{"compound": "lithium manganese titanium oxide (Li2MnTi3O8)", "space_group": "R-3m", "method": "PBE+U", "cell volume per atom [Å^3/atom]": 11.2}
{"compound": "AgTiAl2 intermetallic", "space_group": "P-6m2", "method": "LDA", "cell volume per atom [Å^3/atom]": 15.6}
{"compound": "Na2SeO4", "space_group": "Fddd", "system": "[001] axis strained uniaxially by +1.6%", "observed": "unstrained Na2SeO4 (Fddd): volume = 13.94 Å³/atom (diffraction)", "method": "PBE+D3(BJ)", "cell volume per atom [Å^3/atom]": 14.3}
{"compound": "SiC", "space_group": "P-6m2", "observed": "SiC (R3m): volume = 10.33 Å³/atom (diffraction)", "method": "LDA", "cell volume per atom [Å^3/atom]": 8.9}
{"compound": "titanium niobium silicide (TiNbSi4)", "space_group": "Pmma", "method": "PBEsol", "cell volume per atom [Å^3/atom]": 14.3}
{"compound": "MoS3", "space_group": "Imma", "method": "PBEsol", "cell volume per atom [Å^3/atom]": 18.6}
{"compound": "nickel molybdenum phosphide (NiMoP2)", "space_group": "P63/mmc", "method": "PBE", "cell volume per atom [Å^3/atom]": 13.6}
{"compound": "AuCu3Sn4 intermetallic", "space_group": "C2/m", "system": "-0.8% biaxial strain parallel to (001)", "method": "PBEsol", "cell volume per atom [Å^3/atom]": 19.2}
{"compound": "CuCo2P2I2", "space_group": "F-43m", "method": "PBE", "cell volume per atom [Å^3/atom]": 21.5}
{"compound": "CdAlS2Cl", "space_group": "P2/m", "system": "pressure: 1.5 GPa", "method": "r2SCAN+D3(BJ)", "cell volume per atom [Å^3/atom]": 21.7}
{"compound": "CdZnS2", "space_group": "Pmc21", "method": "Stillinger-Weber (force field)", "cell volume per atom [Å^3/atom]": 22.2}
{"compound": "LaFeTe3", "space_group": "Pm-3m", "method": "PET-OMat-S (machine-learned potential)", "cell volume per atom [Å^3/atom]": 28.0}
{"compound": "lithium niobium bismuth oxide (Li2NbBiO6)", "space_group": "R-3", "method": "PET-MAD-S 1.6 (machine-learned potential)", "cell volume per atom [Å^3/atom]": 11.1}
{"compound": "quartz (SiO2)", "space_group": "P3221", "system": "+0.5% biaxial strain parallel to (0001)", "observed": "unstrained SiO2 (P3121): volume = 12.58 Å³/atom (diffraction)", "method": "Tersoff (force field)", "cell volume per atom [Å^3/atom]": 13.8}
{"compound": "ordered Sc0.5In0.25Ga0.25N", "space_group": "Fmmm", "method": "PBE", "cell volume per atom [Å^3/atom]": 11.6}
{"compound": "ordered Cd0.75Zn0.25Te", "space_group": "Cm", "method": "PET-MAD-S 1.6 (machine-learned potential)", "cell volume per atom [Å^3/atom]": 33.4}